Simulation summary

1. Ca3CuN2O in P4/mmm, +2% uniaxial strain along [001]: HSE12s calculated band gap 0.00 eV
2. Al4HgAs4S in #160: DFT-HSE06 calculated band gap 2.05 eV
3. Mg4S2SeTe in #123: HLE17 calculated band gap 2.05 eV
4. Bi2LaO4Cl in #123, under biaxial strain of -0.5% in the (001) plane: HISS calculated band gap 2.69 eV [lab value: unstrained Bi2LaO4Cl (P21/c): band gap 2.79 eV (powder, optical absorption edge)]
5. Sc3As2Se in #194, ε_[0001] = +3%, uniaxial: DFT (LDA) calculated band gap 0.00 eV
6. Al2Ga3As5 in Imm2: r²SCANh calculated band gap 1.96 eV [lab value: Al0.40Ga0.60As (alloy, F-43m): band gap 1.92 eV (film, 296 K, band-edge photoluminescence peak energy, composition by AES)]
7. C20H14N2O8 in #2, under an applied pressure of 4 GPa: rVV10 calculated band gap 1.27 eV
8. OsO4 in C2/c, at 1.5 GPa: GW (G0W0 from r²SCAN) calculated band gap 6.32 eV
9. CoIn in C2/m: HSE12 calculated band gap 0.00 eV
10. AlW2C in #194: DFT-r2SCAN calculated band gap 0.00 eV
11. Pd4Mn3Fe2 in #12: HISS (remark: not the ground state) calculated band gap 0.00 eV
12. potassium pentafluoromanganate(III) in #123: LDA+U (remark: not the ground state) calculated band gap 1.42 eV